HfPd2 (space group P6/mmm, no. 191) / r2SCAN meta-GGA / atomic volume 16.9 Å^3/atom
YMn2Ga2C (space group P4/mmm) / vdW-DF-cx / atomic volume 13.8 Å^3/atom
half-Heusler HfPtGe, at a pressure of 5 GPa / DFT (PBEsol) / atomic volume 18.4 Å^3/atom
CaPtSiGe2 (space group I4mm), +1.2% biaxial strain in the (110) plane / SCAN+rVV10 / atomic volume 18.7 Å^3/atom
rhombohedral Bi2Te3 (space group R-3m), -2.4% uniaxial strain along [1-100] / PET-OMat-S+D3(BJ) (machine-learned potential) / atomic volume 33.6 Å^3/atom [expt.: unstrained Bi2Te3 (R-3m): volume 33.95 Å³/atom (diffraction)]
Zn2SSe (space group R3m, no. 160), (0001) plane strained biaxially by -1% / Stillinger-Weber (force field) / atomic volume 21.2 Å^3/atom
zirconium(IV) telluride (space group R-3m, no. 166), under uniaxial strain of -2.4% in the [11-20] direction / HSE06+D3(BJ) / atomic volume 28.6 Å^3/atom
ScPtCu (space group Cmcm, no. 63) / r2SCAN+rVV10 / atomic volume 16.2 Å^3/atom
α-SnS (space group Pnma) / PET-OMAD-S (machine-learned potential) (remark: doubtful: it relaxed to a cell whose proportions differ from the given one's by over 8%) / atomic volume 23.2 Å^3/atom [expt.: volume 24.19 Å³/atom (diffraction)]
In2AlP2As (space group Cm, no. 8), at a pressure of 1.5 GPa / DFT (PBEsol) / atomic volume 24.0 Å^3/atom
RhSc3S6 (space group R-3, no. 148) / vdW-DF2 / atomic volume 21.3 Å^3/atom
MgBeZn2S4 (space group R3m, no. 160) / DFT (PBEsol) / atomic volume 18.7 Å^3/atom
Li4ZnCuAl2 (space group Cmmm) / DFT (PBEsol) / atomic volume 14.5 Å^3/atom
HfV2WN4 (space group Pmm2, no. 25) / r2SCAN meta-GGA / atomic volume 9.7 Å^3/atom
Hf3S4Te2 (space group C2/m), -1% biaxial strain in the (100) plane / rVV10 / atomic volume 26.6 Å^3/atom
dipotassium sulfide (space group P42/mnm, no. 136) / DFT (PBEsol) / atomic volume 39.8 Å^3/atom [expt.: K2S (Fm-3m): volume 33.65 Å³/atom (diffraction)]
CdZn3S3Se (space group R3m) / SOGGA / atomic volume 21.1 Å^3/atom
Ag2ZrSeTe2 (space group Cmc21, no. 36) / r2SCAN meta-GGA / atomic volume 26.4 Å^3/atom
GaAl5Sb6 (space group Pmm2, no. 25) / DFT-LDA / atomic volume 28.3 Å^3/atom
InGaB2N4 (space group I-42m, no. 121), under uniaxial strain of -0.8% in the [001] direction / PET-OMat-S (machine-learned potential) / atomic volume 9.4 Å^3/atom
K2TiNbO6 (space group Fm-3m, no. 225) / MS0 / atomic volume 12.5 Å^3/atom
SrY2Ag2Au (space group I4mm) / r2SCAN meta-GGA / atomic volume 25.1 Å^3/atom
SrSb3 (space group C2/m, no. 12) / HISS / atomic volume 33.9 Å^3/atom
InSbS2Se (space group P21/m) / r2SCAN+D3(BJ) / atomic volume 26.3 Å^3/atom